r²SCAN run on WB₄ in #71 finished: density of states within about 0.2 eV of the Fermi level = 0.077 states/eV per atom
GGA-PBE run on L10 FePt in #123, -1.6% isotropic strain within the (001) plane finished: density of states within about 0.2 eV of the Fermi level = 0.626 states/eV per atom, mean Fermi velocity = 5.222 10⁵ m/s, spin polarisation near the Fermi level = -38.26 %, largest spin moment on one atom = 2.886 μB, energy relative to the unstrained cell = 7.390 meV/atom, mean in-plane stress, positive in tension = -5.728 GPa; vs measured: FePt (P4/mmm): ordered moment 2.8 μB (for Fe, by neutron diffraction, on a bulk sample)
DFT-LDA run on Co₆PtPd in #123 finished: density of states within about 0.2 eV of the Fermi level = 1.224 states/eV per atom, spin polarisation near the Fermi level = -64.48 %, largest spin moment on one atom = 1.727 μB
GGA-PBE run on Hf₂MoN₃ in #164, -1.2% isotropic strain within the (0001) plane finished: density of states within about 0.2 eV of the Fermi level = 0.448 states/eV per atom, energy relative to the unstrained cell = 2.648 meV/atom, mean in-plane stress, positive in tension = -3.296 GPa
BLYP run on Ru₂FeBi in #225, cell parameters taken from Ru₂FeSn finished: density of states within about 0.2 eV of the Fermi level = 0.802 states/eV per atom, mean Fermi velocity = 2.253 10⁵ m/s, spin polarisation near the Fermi level = -55.25 %, largest spin moment on one atom = 3.164 μB
r²SCAN run on NiAgSn₂Al₂ in #187, cell parameters taken from SbAgSn₂Al₂ (remark: doubtful) finished: density of states within about 0.2 eV of the Fermi level = 0.529 states/eV per atom
r²SCAN run on AlBSb₂ in #160, (0001) biaxial strain, ε∥ = +2.25%, ε⊥ = 0 (remark: doubtful: the average over energy may be far from the value at the Fermi level itself, and can even change the other way) finished: density of states within about 0.2 eV of the Fermi level = 0.024 states/eV per atom
GGA-PBEsol run on Nb₂WMo₂ in #12 finished: density of states within about 0.2 eV of the Fermi level = 0.533 states/eV per atom
PBE+D3(BJ) run on PbGe₃ in #156 finished: density of states within about 0.2 eV of the Fermi level = 0.167 states/eV per atom, mean Fermi velocity = 4.391 10⁵ m/s, shear modulus (Hill average) = 25.91 GPa, Young's modulus (Hill average) = 64.23 GPa, elastic constant C11 = 74.82 GPa, elastic constant C12 = 24.24 GPa
r²SCAN run on ordered Si₀.₅Ge₀.₁₂₅Sn₀.₃₇₅ in #8 finished: density of states within about 0.2 eV of the Fermi level = 0.086 states/eV per atom
GGA-PBEsol run on PdNiSi₂ in #26, uniaxially strained by +2% along [001] finished: density of states within about 0.2 eV of the Fermi level = 0.290 states/eV per atom, uniaxial stress, positive in tension = 2.978 GPa
WC run on PtNi3Si4 in Pm, +2.25% shear strain between [100] and [010] finished: density of states within about 0.2 eV of the Fermi level = 0.303 states/eV per atom